{"formula": "SnO2", "sg": "I-42d", "experiment": "SnO2 (rutile, P42/mnm): band gap 3.8 eV (powder, UV-vis-NIR diffuse reflectance)", "xc": "DD-RSH-CAM", "calculated smallest direct gap [eV]": 6.690}
{"formula": "rhombohedral BaLi₄Sb₂", "sg": "R3̄m", "case": "+2.25% shear deformation between [0001] and [112̄0]", "xc": "HSE03", "calculated smallest direct gap [eV]": 1.505, "median optical transition energy [eV]": 3.717}
{"formula": "orthorhombic C₄H₆N₂S₂Si", "sg": "Pmmn", "xc": "HSE06+D3", "calculated smallest direct gap [eV]": 4.845}
{"formula": "C4H9NO2Se", "sg": "P-1", "case": "+0.5% uniaxial strain along [010]", "xc": "HSE06+D3(BJ)", "calculated smallest direct gap [eV]": 5.217}
{"formula": "monoclinic C₁₃H₁₀N₄O₅", "sg": "C2", "xc": "rVV10", "calculated smallest direct gap [eV]": 1.728}
{"formula": "rhombohedral Ca₄N₂HBr", "sg": "R3̄m", "xc": "GGA-PBEsol", "calculated smallest direct gap [eV]": 2.194}
{"formula": "monoclinic PNO₂F₆", "sg": "C2/m", "xc": "GW (G0W0@r2SCAN)", "calculated smallest direct gap [eV]": 9.736}
{"formula": "trigonal HgBe₇S₆Se₂", "sg": "P3m1", "xc": "SOGGA11-X", "calculated smallest direct gap [eV]": 3.938, "median optical transition energy [eV]": 9.942}
{"formula": "Sr2ZnH6", "sg": "P-3m1", "xc": "M06-SX", "calculated smallest direct gap [eV]": 3.169, "m_h* (harmonic average over directions) [m_e]": 0.410}
{"formula": "tetragonal CsLiOsO₄", "sg": "I4̄", "xc": "SOGGA11-X", "calculated smallest direct gap [eV]": 4.304}
{"formula": "monoclinic ordered Mg₀.₂₅Zn₀.₇₅O", "sg": "Pm", "case": "+1.5% [001] uniaxial strain", "experiment": "Mg0.25Zn0.75O (alloy, P63mc): band gap 3.83 eV (film, optical absorption)", "xc": "HSE06@PBE", "calculated smallest direct gap [eV]": 3.088}
{"formula": "monoclinic Mg₄ZnCdO₆", "sg": "C2", "case": "ε = +2% along [010], all other strain components zero", "xc": "GGA-PBEsol", "calculated smallest direct gap [eV]": 2.166}
{"formula": "AgGaOS", "sg": "P21/c", "xc": "LDA+U", "calculated smallest direct gap [eV]": 0.594}
{"formula": "cubic inverse perovskite Sr₃SiO", "experiment": "Sr3SiO (Pnma): band gap 0.84 eV (powder, diffuse reflectance)", "xc": "SCAN", "remark": "doubtful: the gap is so narrow that the bands may be crossed or inverted", "calculated smallest direct gap [eV]": 0.050}
{"formula": "HgGa2S2Se2", "sg": "P1", "xc": "HSE", "calculated smallest direct gap [eV]": 2.197, "m_h* (harmonic average over directions) [m_e]": 0.406}
{"formula": "monoclinic KInP₂S₇", "sg": "C2", "xc": "r²SCAN", "calculated smallest direct gap [eV]": 2.530}
{"formula": "Mg2ZrHfN4", "sg": "P2/m", "xc": "HSE", "calculated smallest direct gap [eV]": 2.114}
{"formula": "CdSe", "sg": "I-43m", "experiment": "CdSe (P63mc): band gap 1.74 eV (300 K)", "xc": "HSE", "calculated smallest direct gap [eV]": 1.971, "median optical transition energy [eV]": 5.767}
{"formula": "zircon-type ScPO4", "sg": "I41/amd", "xc": "HSE", "calculated smallest direct gap [eV]": 6.979}
{"formula": "monoclinic ordered Sn₀.₅Ge₀.₅Se₀.₅Te₀.₅", "sg": "P2₁/m", "xc": "PBE0", "calculated smallest direct gap [eV]": 1.040}
{"formula": "tetragonal ordered Ga₀.₆Al₀.₄As", "sg": "I4̄m2", "case": "+3% [100] uniaxial strain", "experiment": "Ga0.6Al0.4As (alloy, F-43m): band gap 1.92 eV (film, 296 K, band-edge photoluminescence peak energy, composition by AES)", "xc": "HSE", "remark": "doubtful: the k-mesh, or the interpolation on it, may be too coarse", "calculated smallest direct gap [eV]": 1.579}
{"formula": "triclinic C₃₄H₂₆", "sg": "P1̄", "xc": "rVV10", "calculated smallest direct gap [eV]": 1.881}
{"formula": "wurtzite-derived ZnSiN₂", "xc": "HSE", "calculated smallest direct gap [eV]": 5.187, "m_h* (harmonic average over directions) [m_e]": 1.079}
{"formula": "triclinic C₁₃H₁₆Ru", "sg": "P1̄", "xc": "rVV10", "calculated smallest direct gap [eV]": 3.035}